First-principles data

Formula	Symmetry	Case	Method	Remark	Result	experiment
rhombohedral Li3Ga2	No. 166	-	DFT-PBEsol	doubtful	unit-cell parameter a 4.306 Å; c lattice constant 13.68 Å; average nearest-neighbor distance 2.638 Å; smallest interatomic separation 2.630 Å	a = 4.367, c = 13.896 Å (diffraction)
tetragonal NaZnP	No. 129	-	DFT-PBEsol	-	unit-cell parameter a 4.006 Å; c lattice constant 6.850 Å; calculated density 3.606 g/cm^3; average nearest-neighbor distance 2.637 Å; smallest interatomic separation 2.473 Å	a = 4.066 Å
CaSi	-	thin (001)-oriented layer, with a thickness of about 10 Å	DFT-PBEsol	-	unit-cell parameter a 4.473 Å; lattice constant b 10.65 Å; average nearest-neighbor distance 2.724 Å; thickness t measured between outermost atomic centres 8.172 Å	-
D019 MgCd3	No. 194	lead at the cadmium position (PbCd), on 1 of 18 sublattice sites	DFT-PBE	-	unit-cell parameter a 6.309 Å; c lattice constant 5.227 Å; average of the 12 shortest interatomic distances from the doping site 3.234 Å; volume change per atom 2.671 %	-
chalcopyrite CuGaSe2	No. 122	-	DFT-PBE	-	unit-cell parameter a 5.687 Å; c lattice constant 11.29 Å; calculated density 5.297 g/cm^3; average nearest-neighbor distance 2.446 Å; smallest interatomic separation 2.436 Å	a = 5.618 Å, density 5.56 g/cm³ (chalcopyrite)
Ge3Si3N8	Cc	Al substituting for Ge (site 3 of 3), 1 in 6	DFT-PBE	-	unit-cell parameter a 8.066 Å; lattice constant b 14.07 Å; c lattice constant 5.794 Å; average of the 4 shortest interatomic distances from the doping site 1.860 Å; volume change per atom 0.250 %	-
rhombohedral GeBiSbTe4	No. 160	-	rVV10	-	unit-cell parameter a 4.391 Å; c lattice constant 42.04 Å; calculated density 6.486 g/cm^3; average nearest-neighbor distance 3.058 Å; mean interlayer distance 14.01 Å	-
rhombohedral Zr3NbC4	No. 166	-	DFT-PBE	-	unit-cell parameter a 3.286 Å; c lattice constant 32.25 Å; calculated density 6.849 g/cm^3; average nearest-neighbor distance 2.312 Å; smallest interatomic separation 2.275 Å	-
tetragonal InAs	No. 119	cadmium at the indium position (CdIn), doped with 12.5% cadmium and biaxially strained by -3% in the (001) plane	DFT-PBEsol	-	unit-cell parameter a 4.175 Å; c lattice constant 6.272 Å; average of the 4 shortest interatomic distances from the doping site 2.581 Å; volume change per atom -0.258 %	-
hexagonal Ru3Rh	No. 187	gold at the ruthenium position (AuRu) (next to 12 Ru), doped with 8.33% gold and biaxially strained by -0.5% in the (0001) plane	DFT-PBE	-	unit-cell parameter a 2.709 Å; c lattice constant 8.735 Å; average of the 12 shortest interatomic distances from the doping site 2.711 Å; volume change per atom 0.929 %	-
ScGe2SbTe5	P3m1	Bi substituting for Ge (site 2 of 2), 1 in 8	rev-vdW-DF2	-	unit-cell parameter a 4.239 Å; average of the 6 shortest interatomic distances from the doping site 3.134 Å; volume change per atom 1.508 %	-
tetragonal LaFeSi	No. 129	-	DFT-r2SCAN	-	unit-cell parameter a 4.081 Å; c lattice constant 7.239 Å	a = 4.062, c = 7.179 Å (PbFCl type)